Benchmark for C12H16CdN2O10 (P-1)

### Volume
| source | value | notes |
|---|---|---|
| r2SCAN+rVV10 | 8.84 Å³/atom | calculated |
| measured | 9.41 Å³/atom | 296 K, diffraction |